DFT results

Task: estimate the DFT (r2SCAN) result for the (11-20) surface of alpha-GeTe (R3m) (12.7 Å film).
Answer: theoretical VBM–CBM gap 0.83 eV
Measurements on bulk GeTe (R3m) find an optical gap of 0.5 eV.

Q: What does DFT (PBEsol) give for KAg2SbTe4(100) surface (I-42m) (14.6-Å-thick slab)?
A: The theoretical VBM–CBM gap is 0.46 eV.

Task: estimate the DFT (PBE) result for SnS2(001) surface (Fd-3m) (7.9-Å-thick slab).
Answer: theoretical VBM–CBM gap 0.98 eV
When bulk SnS2 (2H) is measured, the band gap is 2.18 eV.

Q: What does vdW-DF-cx give for C16 Al2Cu(101) surface (7.5-Å-thick slab)?
A: The theoretical VBM–CBM gap is 0.00 eV.
When bulk Al2Cu (Al2Cu type, I4/mcm) is measured, the band gap is 0 eV (a metal, no gap).

Q: What does PBE+D3(BJ) give for a sheet of SnZnSe2 (R3m) (3 layers) (remark: doubtful: the gap is so narrow that the bands may be crossed or inverted)?
A: The theoretical VBM–CBM gap is 0.03 eV.

Q: What does HSE06@PBE give for a two-dimensional crystal of Hf3Zr2S10 (C2/m) (1L)?
A: The theoretical VBM–CBM gap is 2.20 eV.

Q: What does HSE06+D3(BJ) give for the (11-20) surface of Ga3Al2P5 (R3m) (3.9 Å film)?
A: The theoretical VBM–CBM gap is 2.79 eV.

Q: What does DFT (PBE) give for CO2 (P3121)?
A: The theoretical VBM–CBM gap is 6.09 eV.

Q: What does HSE06@PBE give for orthorhombic CaF2(010) surface (7.3-Å-thick slab)?
A: The theoretical VBM–CBM gap is 8.65 eV.
In experiments on bulk CaF2 (Fm-3m), the band gap is 12.0 eV (approximate value).

Task: estimate the DFT (PBE) result for TiRuAgAl (F-43m).
Answer: theoretical VBM–CBM gap 0.00 eV

Task: estimate the DFT (r2SCAN) result for Ag2InGaSe4(100) surface (I-4) (9.0-Å-thick slab).
Answer: theoretical VBM–CBM gap 0.91 eV
Experimentally, bulk AgGa0.5In0.5Se2 (alloy, I-42d) has a band gap of 1.4 eV (optical transmission edge).

Task: estimate the DFT (PBE) result for β-CsSnI3.
Answer: theoretical VBM–CBM gap 0.65 eV